Calculated properties

formula & symmetry & system & method & remark & result & experiment \\
\hline
cubic Na2S & - & at p = 1.5 GPa & PBEsol on HSE06 bands + SOC & - & isotropic average of the electron mobility at T = 300 K 95.91 cm2/V·s & - \\
ZrMo2 & Fd-3m, cubic & fixed ZrZn2 cell & GGA-PBEsol & - & EPC constant λ 0.297; mean free path of electrons at 300 K 10.31 nm & - \\
antifluorite Li2Te & - & - & r2SCAN meta-GGA & - & average electron effective mass 0.35 m_0 & - \\
Y2C & R-3m & at 6 GPa & PW91 & - & electronic density of states near the Fermi level (within about 0.2 eV) 0.917 states/eV per atom; Fermi-surface average of vF 2.310 10⁵ m/s & - \\
layered hexagonal MgMoN2 & - & (0001)-plane biaxial strain: +2%, cell clamped out of plane & HSE06@PBE & - & theoretical Eg^dir 2.213 eV & - \\
A15 Ti3Pt & - & - & GGA-PBEsol & - & electronic density of states near the Fermi level (within about 0.2 eV) 1.230 states/eV per atom; polycrystalline shear modulus in the Voigt-Reuss-Hill approximation 64.59 GPa; Young's modulus (Voigt–Reuss–Hill average) 172.3 GPa; single-crystal elastic constant C11 275.8 GPa; single-crystal elastic constant C12 120.8 GPa; single-crystal elastic constant C44 57.16 GPa & - \\
D022 TiAl3 & I4/mmm & - & GGA-PBEsol & - & single-crystal elastic constant C13 48.68 GPa; single-crystal elastic constant C33 228.1 GPa; single-crystal elastic constant C44 98.38 GPa; νH 0.175; longitudinal sound speed in the polycrystalline material 8.267 km/s; transverse elastic wave velocity in the polycrystal 5.187 km/s & C13 = 45.5 GPa (tetragonal, single crystal), C33 = 217.5 GPa (tetragonal, single crystal), C44 = 92 GPa (tetragonal, single crystal), Poisson's ratio = 0.196 (ultrasonic pulse echo) \\
PtCu3 & Pm-3m, cubic & at p = 9 GPa & MEAM (force field) & - & average volume per atom 12.1 Å3/atom & - \\
GaAl2P2As & I-4m2, tetragonal & - & DFT-LDA & - & directional harmonic mean hole mass ⟨1/mh*⟩⁻¹ 0.259 m_0; polycrystalline shear modulus in the Voigt-Reuss-Hill approximation 47.72 GPa; Young's modulus (Voigt–Reuss–Hill average) 120.5 GPa; single-crystal elastic constant C11 158.0 GPa; single-crystal elastic constant C12 33.01 GPa & - \\
Mo2SiP & P-6m2, hexagonal & - & GGA-PBEsol & - & bulk modulus B 225 GPa & - \\
YScIn2N4 & P4mm, tetragonal & - & mBJ & - & directional harmonic mean hole mass ⟨1/mh*⟩⁻¹ 0.807 m_0 & - \\
3C-SiC & F-43m, cubic & - & GGA-PBEsol & without LO-TO splitting & highest optical phonon frequency at Γ 788 cm-1 & highest zone-centre phonon = 797.5 cm⁻¹ (3C (zinc blende), 292 K, FTIR reflectance) \\